At the Boltzmann equation in r²SCAN+U level, O<sub>6</sub>TaTiV (No. 7) shows a relative contribution of phonon coherences to the lattice thermal conductivity at 300 K (BTE, r2SCAN+U) of 17.98 % and a mode-averaged phonon linewidth normalized by frequency at 300 K in r2SCAN with a Hubbard U correction of 2.4 %.
According to r²SCAN's bands fitted to HSE06's (with spin-orbit coupling), LaNa<sub>6</sub>Sb<sub>3</sub> (No. 166) has an energy gap E<sub>g</sub> of the band structure used, at the HSE06+SOC level of 0.52 eV.
At the Boltzmann equation in the hybrid HSE06 level, Cs4BaSr3As4O12 (P3) shows a HSE06 BTE fraction of phonon thermal conductivity arising from intermode tunneling at 300 K of 26.97 %, a HSE06 Boltzmann-transport lattice thermal conductivity anisotropy (highest/lowest direction) at 300 K of 2.41, a phonon thermal conductivity κ<sub>ph</sub> in the direction where it is lowest, from the Boltzmann equation with HSE06 at 300 K of 0.43 W/m·K, a mean frequency-normalised phonon linewidth at 300 K from HSE06 Boltzmann transport of 5.28 % and a HSE06 lattice thermal conductivity κ<sub>lat</sub> at 300 K, averaged over x, y and z of 0.84 W/m·K.
At the r2SCAN level, cubic perovskite O<sub>3</sub>SrTa (No. 221) shows a smallest eigenvalue of the plasma frequency tensor of 5.01 eV, a ratio of the second-largest to the largest principal plasma energy of 1, an integrated solar absorptance A<sub>sol</sub> of an optically flat surface of 35 %, a daylight transmittance at a film thickness of 10 nm of 85 %, a plasmonic quality factor −ε<sub>1</sub>/ε<sub>2</sub> at 633 nm of 3.36 and a reflectance at 633 nm of 75 %.
According to HSE06, Ba<sub>3</sub>F<sub>4</sub>Li<sub>2</sub>Te<sub>2</sub> (No. 139) (wavelength: 193) has an index of refraction at λ = 193 nm (HSE06) of 1.80 and a HSE06 birefringence at 193 nm of 0.197.
At the r2SCAN level, Al<sub>4</sub>LiPd<sub>2</sub> (No. 227) shows an energy width ΔE of the transparent range above the lowest plasmon resonance of 0.00 eV, a width of the spectral range with hyperbolic behavior of 0.00 eV, a chroma √(a*² + b*²) of 41, a CIE 1976 lightness (L*) of 80, a CIELAB a* of 25 and a yellowness (b*) of 33.
According to r2SCAN, AlCuSSe (No. 24) has a modulus of rigidity of 35 GPa and a Young's modulus of 90 GPa.
At the r2SCAN level, AuCu<sub>2</sub>TaTe<sub>4</sub> (No. 111) shows a volume per atom of 27.9 A^3/atom.
At the r2SCAN level, CuIr<sub>3</sub>O<sub>6</sub>Pd<sub>2</sub> (No. 164) shows a volume per atom of 12.5 A^3/atom.
According to r2SCAN, BaP<sub>6</sub>Pt<sub>4</sub>Sn<sub>6</sub> (No. 148) has a net magnetization of 0.00 μ_B/atom.
According to the Boltzmann equation for a metal (r²SCAN, scaled by Ziman's formula, with PBEsol's spin-orbit correction), PtCu7 (Fm-3m) (spin-orbit: if heavy) has a phonon contribution to the resistivity at 77 K from Ziman's formula with the r2SCAN functional and any spin-orbit coupling (SOC) correction of 0.56 μΩ cm.
At the HSE06+D3 level, germanium disulfide (GeS<sub>2</sub>) (No. 164) shows a theoretical smallest direct band-gap energy E<sub>g</sub>,dir of 1.77 eV, a calculated density of 4.04 g/cc and an energy relative to competing phases of 94 meV/atom. In experiments on GeS2 (phase not stated), the density is 3.09 g/cm³.
At the r²SCAN+U level, Ba<sub>2</sub>CuO<sub>6</sub>Ta (No. 225) (temperature: 300) shows a four-phonon contribution to the total scattering rate of heat-carrying phonons at 300 K (BTE, r2SCAN+U) of 5.0 % and a thermal-conductivity-weighted median phonon mean free path Λ<sub>50</sub> at 300 K (Boltzmann transport, r2SCAN with Hubbard U) of 35.1 nm.
According to HSE06, BaLa<sub>4</sub>O<sub>13</sub>Si<sub>3</sub> (No. 173) (temperature: 300) has a HSE06 κ<sub>ph</sub>(300 K) along the crystallographic c axis from the Peierls–Boltzmann equation of 1.37 W/m·K.
According to r²SCAN+rVV10, PbPo<sub>3</sub>Sn<sub>2</sub> (No. 139) has a net magnetization of 0.00 μ_B/atom.
At the HSE06 level, C<sub>2</sub>CaSi<sub>2</sub> (No. 166) shows a volume per atom of 12.6 A^3/atom.
According to r2SCAN, AlReSi (No. 107) has a theoretical band-gap energy of 0.42 eV.
At the r²SCAN+DMFT at 600 K level, Ni<sub>12</sub>O<sub>13</sub> (No. 148) (double counting: following, bands: r2scan, kelvin: 600) shows a sensitivity of the electrical resistivity to a factor-of-ten decrease in the assumed scattering rate of 8 %, a S²σ (paramagnetic, DMFT, T = 600 K) of 7.5 μW/(cm K²) and a κ<sub>el</sub> (DMFT, PM phase, T = 600 K) of 2.6 W/m·K.
At the HSE06 level, Mg<sub>12</sub>S<sub>21</sub>Se<sub>2</sub> (No. 143) (temperature: 300) shows a largest eigenvalue of the κ<sub>l</sub> tensor at 300 K (HSE06 + BTE) of 1.53 W/m·K, an average isotopically pure lattice thermal conductivity at 300 K (BTE, HSE06) of 1.47 W/m·K, a relative weight of the four-phonon channel in the scattering of phonons that carry heat, from HSE06-based Boltzmann transport at 300 K of 22.9 %, a thermal-conductivity-weighted median phonon mean free path at 300 K from HSE06 BTE calculations of 3.6 nm, a κ<sub>L</sub> along a at 300 K (HSE06, BTE) of 1.41 W/m·K and a phononic thermal conductivity κ<sub>ph</sub> parallel to the crystallographic b axis at 300 K from the BTE at the HSE06 level of 1.41 W/m·K.
At the r²SCAN with the gap of HSE06, with independent particles level, BST50 (BaSrTi<sub>2</sub>O<sub>6</sub>) (No. 123) shows a maximum principal long-wavelength index of refraction of 2.27 and a Wemple–DiDomenico oscillator energy of 7.0 eV.
According to HSE06, HfLu<sub>2</sub>S<sub>5</sub> (No. 63) has a theoretical band-gap energy of 2.75 eV.
According to Boltzmann equation in PET-MAD, on a structure that the potential relaxed and DFT didn't, CuInSe2 (I-42d) (temperature: 300) has a MLIP-BTE fraction of phonon thermal conductivity arising from intermode tunneling at 300 K of 2.00 %, a relative contribution of four-phonon processes to the scattering of heat-carrying modes at 300 K, from the Boltzmann transport equation with a machine-learned potential of 21.0 %, a mean free path above which phonons carry half of the heat at 300 K (Boltzmann transport, machine-learned potential) of 172.6 nm, a 300 K lattice thermal conductivity (LTC) along a from the Peierls–Boltzmann equation using a machine-learned potential of 6.08 W/m·K, a κ<sub>L</sub> along b at 300 K (BTE, MLIP) of 6.08 W/m·K and a c-axis phonon thermal conductivity κ<sub>ph</sub> at T = 300 K (Boltzmann transport equation, MLFF) of 5.76 W/m·K. When it is measured, the thermal conductivity is 0.086 W/(cm K) (chalcopyrite) and the thermal conductivity is 3.7 W/(m K) (chalcopyrite, 300 K).
At the Boltzmann equation in the hybrid HSE06 level, SrFe2O4 (P21) (temperature: 300) shows an average frequency-normalised phonon broadening at 300 K at the HSE06 level of 3.5 % and a HSE06 BTE fraction of phonon thermal conductivity arising from intermode tunneling at 300 K of 27.71 %.
At the r2SCAN level, BaLaN<sub>6</sub>Re<sub>2</sub> (No. 123) shows a net magnetization of 0.00 μ_B/atom.
At the AMSET without the carriers' screening of phonons (r²SCAN's bands fitted to HSE06's, with spin-orbit coupling) level, Cu<sub>2</sub>KTe<sub>4</sub>V (No. 40) (temperature: 600, bands: hse06, carriers: holes, doping: 19) shows a Seebeck coefficient calculated with AMSET at 600 K and a hole concentration of 10¹⁹ cm⁻³ of 417 uV/K, an AMSET-calculated p-type power factor maximized over carrier concentration at 600 K of 6.9 μW/(cm K²), a maximum p-type power factor along the best axis at 600 K from AMSET of 10.3 μW/(cm K²), an AMSET p-type PF_best/PF_worst at 600 K and the optimal doping for the best axis of 2.1 and a maximum p-type thermoelectric figure of merit at 600 K (assumed κ<sub>L</sub>) of 0.34.
At the r²SCAN+rVV10 level, O<sub>8</sub>PbSn<sub>3</sub> (No. 21) shows a calculated density of 6.81 g/cc, an energy relative to competing phases of 113 meV/atom and a cohesive energy of 4.63 eV/atom.
According to r²SCAN+rVV10, Bi<sub>3</sub>I<sub>6</sub>Te<sub>2</sub>Tl (No. 7) has a modulus of rigidity of 7 GPa and a Young's modulus of 19 GPa.
According to r²SCAN+rVV10, AgGeMg<sub>2</sub>PdSb (No. 160) has a modulus of rigidity of 26 GPa and a Young's modulus of 70 GPa.
According to r2SCAN, BaK<sub>4</sub>Rb (No. 164) has a min. plasma freq. over all directions of 3.17 eV, a maximum directional plasma frequency ω<sub>p</sub>,max of 3.32 eV, a plasma frequency ω<sub>p</sub> along a of 3.32 eV, a b-axis plasma energy ħω_p of 3.32 eV, a plasma energy along the c direction of 3.17 eV and a root mean square Fermi velocity of 5.69 10⁵ m/s.
According to r²SCAN+D4, the (011) surface of HBr (Pnma) has a surface energy σ of 0.08 J/m².
At the HSE06 level, beta-tellurium trioxide shows a theoretical band-gap energy of 2.93 eV. Measurements on it find a band gap of 3.1 eV (reanalysis of a published diffuse reflectance spectrum).
According to r²SCAN+rVV10, the Cd<sub>2</sub>KTe<sub>4</sub>Y (11-20) surface (No. 164) has a surface energy σ of 0.49 J/m².